WMoO6 (space group P4mm), -2% biaxial strain in the (001) plane | PBEsol | a-axis lattice constant: 5.198 Å | c: 4.055 Å | volumetric mass density: 5.695 g/cc | mean nearest-neighbour (NN) spacing: 1.798 Å | shortest O nearest-neighbour distance: 1.709 Å | longest O bond length in the first coordination shell: 1.877 Å
monoclinic BeHgZn2Te4 (space group Pm) | MACE-MPA-0 (machine-learned potential) | compression modulus: 47 GPa
tetragonal Pt2NCl (space group P-4m2) | optB88-vdW | cell volume per atom: 15.9 Å³ per atom
monoclinic SiO2 (space group Cc) | GW (G0W0 from PBE) | computed band gap: 8.70 eV [expt.: SiO2 (phase not stated): band gap = 9.0 eV (indirect)]
monoclinic ZrHfSiO6 (space group P2) | MACE-MPA-0 (machine-learned potential) | cell volume per atom: 21.2 Å³ per atom
tetragonal Mn2PdZn (space group P4/mmm) | PET-OMat-S (machine-learned potential) (remark: not the ground state) | E_f: -0.07 eV per atom
monoclinic InGa3O6 (space group Cm) | PBEsol (remark: doubtful) | hole eff. mass (directional harmonic avg.): 3.211 mₑ
orthorhombic HfNb3O8 (space group Cmmm), +1.6% uniaxial strain along [100] | PBEsol | density of states within about 0.4 eV of the Fermi energy: 0.521 states/eV per atom | E_strain: 3.150 meV/atom | uniaxial tensile stress (negative in compression): 5.756 GPa
tetragonal HfGe3O8 (space group P-42m) | PBEsol | hole eff. mass (directional harmonic avg.): 1.537 mₑ
rhombohedral NaSn2As2 (space group R-3m), -1.5% biaxial strain in the (0001) plane | PBEsol | cell volume per atom: 24.9 Å³ per atom [expt.: unstrained NaSn2As2 (R-3m): volume = 25.55 Å³/atom (diffraction)]
orthorhombic NbRe (space group Cmmm) | PBE | cell volume per atom: 16.3 Å³ per atom
monoclinic Si2CO6 (space group C2) | MACE-MPA-0 (machine-learned potential) (remark: without LO-TO splitting) | ω_max(Γ): 1142 cm^-1
monoclinic BiSbCl (space group Cm) | PET-OMAD-S+D3(BJ) (machine-learned potential) | cell volume per atom: 27.8 Å³ per atom
SnSSe, sheet | LDA (remark: doubtful) | electron affinity χ: 5.55 eV
monoclinic W3Mo (space group P2/m) | LDA | cell volume per atom: 15.4 Å³ per atom
cinnabar-type HgSe, +1% biaxial strain in the (0001) plane | PBE+D3(BJ) | computed band gap: 0.62 eV [expt.: unstrained HgSe (F-43m): band gap = 0.0 eV (zero-gap material)]
Ti2Nb3CrN6 (space group P3m1), -1% uniaxial strain along [11-20] | PBEsol | magnetic moment: 0.18 Bohr magnetons per atom
CsCl-type CsAu (space group Pm-3m) | PBE (remark: without LO-TO splitting) | ω_max(Γ): 47 cm^-1
EuGe2-type BaSi2 | PBEsol | computed band gap: 0.00 eV [expt.: BaSi2 (phase not stated): band gap = 1.3 eV (indirect, approximate)]
HfTiCN (space group P3m1) | PBE+SOC (remark: doubtful: it includes the strain energy of another functional's geometry) | E_f: -1.14 eV per atom
trigonal Cr2SSe (space group P3m1) | PBEsol | volumetric mass density: 4.142 g/cc | mean nearest-neighbour (NN) spacing: 2.378 Å | a-axis lattice constant: 3.963 Å | c: 6.336 Å | mean distance between the chromium site and the 4 closest atoms: 2.416 Å
CoNiSi4 (space group P4/mmm), +2% biaxial strain in the (001) plane | MACE-MPA-0 (machine-learned potential) | cell volume per atom: 13.3 Å³ per atom
orthorhombic In2AlN3 (space group Imm2), -3.6% uniaxial strain along [001], other dimensions held | LDA | computed Eg (direct): 0.751 eV
orthorhombic Cu2FeSn (space group Amm2), at 4 GPa | PBE | magnetic moment: 0.55 Bohr magnetons per atom
tetragonal K2Mg2SbBi (space group P4mm) | PBE | computed band gap: 0.78 eV
cubic NaTaO3, +1.5% uniaxial strain along [001] | SevenNet-0+D3(BJ) (machine-learned potential) | cell volume per atom: 12.6 Å³ per atom [expt.: unstrained NaTaO3 (Pm-3m): volume = 12.15 Å³/atom (diffraction)]
hexagonal Pt4GeSi (space group P-6m2) | PBE | volumetric mass density: 15.64 g/cc | mean nearest-neighbour (NN) spacing: 2.548 Å | a-axis lattice constant: 4.157 Å | c: 6.251 Å | average distance from the Pt site to the atoms in its nearest-neighbour shell: 2.850 Å
Ga2AlN3 (space group P3m1) | AM05 | computed Eg (direct): 2.183 eV [expt.: Ga2AlN3 (alloy, P63mc): band gap = 4.09 eV (film, photoluminescence peak)]
tetragonal HfZrO4 (space group P-4m2), +1.2% uniaxial strain along [001] | PBEsol | E_strain: 1.292 meV/atom | uniaxial tensile stress (negative in compression): 3.515 GPa
monoclinic ZrSiO4 (space group Cm) | r2SCAN | me*: 0.66 mₑ
orthorhombic Al3B5N8 (space group Pmm2) | HSE06@PBE | computed Eg (direct): 4.302 eV
monoclinic In3AlPAs3 (space group Pm) | PET-OMAD-S (machine-learned potential) | E_f: -0.26 eV per atom